When TaY3O7 (C2221) is measured, the volume is 13.17 Å³/atom (diffraction). According to r2SCAN, at 300 K with vibrations, weberite-type TaY₃O₇ in C222₁ has a volume at 300 K with vibrations by r2SCAN of 13.39 Å³ per atom.

At the r2SCAN level, MgBaLiNaP₂ in Pmc2₁ shows a calculated least direct gap of 1.57 eV.

According to r2SCAN, FeMnMo₆V₂(112̄6) surface in R3m has a surface energy of 2.97 J/m2.

According to r2SCAN, Pt₃Ta(101) surface in Pmmn has a surface energy of 2.40 J/m2.

According to HSE06, Al₂Os₂RuGe₃ in P4̄n2 has a net magnetic moment of 0.00 μB/atom.

At the r2SCAN level, Sc₄AsSe₃ in P6₃/mmc shows a formation energy of -1.79 eV/atom.

According to r2SCAN, IrFe₂H₆ in R3̄m has a volume of 8.9 Å³/atom.

According to r2SCAN, CuInSeS in Pmm2 has a volume of 22.8 Å³/atom.

At the r2SCAN level, V₄C₃ in Cmmm shows a phonon-limited resistivity at 300 K along the best direction in r2SCAN, with any correction for spin-orbit coupling of 20.30 μΩ cm.

According to r2SCAN, of the electrons alone, at long wavelengths, InSbS3 in R3m has a birefringence of 0.777 and a refractive index of 3.267.

According to r2SCAN, VNbNiO₆ in C2/m has a formation energy of -2.37 eV/atom.

According to perturbation theory (r2SCAN), Ga₆LiSi in Imma has an electronic permittivity, as AMSET was given it of 17.6.

According to r2SCAN, Mn₂LiTe₃ in R3m has a density of 5.21 g/cm³, an energy above competing phases of 66 meV/atom, a cohesive energy of 3.11 eV/atom and a states at Fermi level of 0.28 per eV per atom.

At the r2SCAN level, Ti3Re2FeO in Fd-3m (remark: the magnetic order is undecided) shows a net magnetic moment of 0.00 μB/atom.

According to HSE06, AlInCd₂Cs₂Te₆ in C2 has a volume of 40.2 Å³/atom.

According to r2SCAN, double perovskite TaScBa₂O₆ has a density of 7.09 g/cm³, an energy above competing phases of -103 meV/atom and a cohesive energy of 6.81 eV/atom.

At the Boltzmann equation in the hybrid HSE06 level, Cu2InAlSe4 in I-4 (temperature: 300) shows a mean lattice thermal conductivity at 300 K by the Boltzmann equation in HSE06 of 4.91 W/(m K), a lattice thermal conductivity in its worst direction at 300 K by the Boltzmann equation in HSE06 of 4.80 W/(m K), a ratio of the best direction's lattice thermal conductivity to the worst's at 300 K by the Boltzmann equation in HSE06 of 1.07 and a mean width of the phonons, as a share of their frequency, at 300 K by the Boltzmann equation in HSE06 of 2.57 %.

At the r2SCAN, from the optical spectrum level, Al₄Zr₅ in P6₃/mcm shows a plasma energy of the free electrons of 2.81 eV.

According to r2SCAN+U, NiMg₁₁O₁₂ in P4/mmm has a net magnetic moment of 0.00 μB/atom.

At the r2SCAN level, Ga₂Tc₄Nb₃ in I4/mmm shows a net magnetic moment of 0.00 μB/atom.

At the r2SCAN level, AlZn₁₀La in I4₁/amd shows a logarithmic mean energy of the phonons that couple in r2SCAN of 14.0 meV, a London penetration depth without defects in r2SCAN of 60 nm, a coherence length without defects in r2SCAN of 1384 nm and a product of λ and the phonons' mean square energy in r2SCAN of 118 meV².

At the HSE06 level, Zn₂Ge₅N₈ in Cmc2₁ shows a calculated band gap of 2.97 eV.

According to r2SCAN, zinc diarsenide (ZnAs₂) in P2₁/c has a shear modulus of 35 GPa and a Young's modulus of 87 GPa.

At the r2SCAN level, Hf2Ir5Be2Al in P4/mbm shows a volume of 13.8 Å³/atom.